Simulation summary

The (100) surface plane of CdC2N4H8S2Br2 in #62 was studied in r2SCAN+rVV10, where its E_vac − E_VBM equals 6.6 eV.

Carbon in an interstitial position (C_i) in Al2SiTe in #122 was studied in the study of a defect (r2SCAN, against HSE06's band edges), where its ΔH_f of the defect at E_F = E_VBM + E_g/2 in its most favorable growth limit equals 3.57 eV and its energy to form the interstitial from its elemental reservoir at a mid-gap Fermi level equals 2.97 eV.

Within r2SCAN meta-GGA, PtRbSi in #64 is found to have a cell volume per atom of 29 Å3/atom.

Within HSE06 with spin-orbit coupling where it matters, over all directions, Nb2Ba4O9 in #176 is found to have an average electron effective mass of 1.11 m0.

Within r2SCAN+rVV10, the (010) surface plane of Sn3Ti5 in #62 is found to have a work function Φ of 4.7 eV.

Within r2SCAN meta-GGA, the (211) surface plane of SnNi2Sc2 in #127 (spin-paired calculation) is found to have a work function Φ of 3.8 eV.

anti-Ruddlesden–Popper Ca4As2O in #139 was studied in r2SCAN meta-GGA, where its elongation of the Wulff shape equals 1, its equilibrium crystal shape (ECS) flatness equals 1.14, its Wulff area fraction of the main facet family equals 39 %, its weighted surface energy of the Wulff shape equals 0.76 J/m^2, its formation energy at a particle size of 5 nm equals -1.810 eV/atom and its equilibrium crystal shape (ECS) sphericity Ψ equals 0.89.

Within HSE06, as a correction to r2SCAN+rVV10, the (130) surface plane of Ca4N2S in #63 is found to have a HSE06 ionization potential of the most stable surface of 3.54 eV and a depth of the HSE06 conduction band minimum below the vacuum level of 1.62 eV.

PdNa2S2 in #36 was studied in HSE06 hybrid DFT, where its calculated direct band gap equals 2.58 eV and its calculated energy gap including spin-orbit interaction equals 2.03 eV.

wurtzite CdTe in P63mc was studied in HSE06+D3, where its calculated direct band gap equals 1.72 eV, its calculated energy gap including spin-orbit interaction equals 1.42 eV, its crystallographic density D_x equals 5.95 g/cm³ and its energy above the lowest-energy combination of other phases equals 5 meV atom⁻¹. When it is measured, the density is 5.9 g/cm³ (wurtzite, 300 K). When CdTe (P63mc) is measured, the band gap is 1.47 eV (film, UV-Vis absorption). When CdTe (wurtzite, P63mc) is measured, the band gap is 1.53 eV (nanostructure, micro-photoluminescence).

Within r2SCAN meta-GGA, the (010) surface plane of Zn2RhCe in #63 is found to have a specific surface energy of 1.3 J/m^2.

Rh2Ni3 in #71 was studied in OFR2, where its crystallographic density D_x equals 10.66 g/cm³ and its N(E_F) equals 1.35 per eV per atom.

HfSi in Fm-3m was studied in r2SCAN meta-GGA, where its formation energy equals -0.6 eV/atom. When HfSi (Pnma) is measured, the formation enthalpy is -34 kcal/mol, or -0.737 eV/atom (298 K, listed as formation energy).

CaFe2O4-type Gd2BaO4 was studied in r2SCAN meta-GGA, where its modulus of elasticity in shear equals 57 GPa and its elastic modulus (E) equals 148 GPa.

Within HSE06 hybrid DFT, Bi3AcS6 in #11 is found to have a calculated direct band gap of 2.02 eV and a calculated energy gap including spin-orbit interaction of 1.39 eV.

Within r2SCAN+rVV10, SrYCuTe3 in Pnma is found to have a modulus of elasticity in shear of 22 GPa and an elastic modulus (E) of 57 GPa.